DFT results

TiRuO4 (Cmmm) / DFT (LDA) / total magnetic moment per atom: 0.1 μB/atom
Fe4Ti2Mn2Ge7 (I4/mmm, tetragonal) / DFT-PBE / total magnetic moment per atom: 0.8 μB/atom
CrNbO4 (I4_1md, tetragonal) / DFT-r2SCAN / total magnetic moment per atom: 0.5 μB/atom
zeta phase FeZn13, +2% biaxial strain parallel to (001), zero out-of-plane strain / DFT (LDA) / total magnetic moment per atom: 0.0 μB/atom
MnCoNiAl (P4mm, tetragonal), shear strain of +1.5% between the [110] and [001] directions / RPBE / total magnetic moment per atom: 1.1 μB/atom; vs experiment: unstrained MnCoNiAl (alloy, Pm-3m): saturation moment per atom = 1.175 μB (5 K, magnetisation isotherm to 50 kOe)
Ba2FeSn2O7 (P-42_1m, tetragonal) / DFT-r2SCAN / total magnetic moment per atom: 0.0 μB/atom
Tl3CeF6 (Fm-3m, cubic), 1.5 GPa / DFT-PBEsol / total magnetic moment per atom: 0.1 μB/atom
BaFe2ZrO6 (P4/mmm, tetragonal) / rSCAN / total magnetic moment per atom: 0.8 μB/atom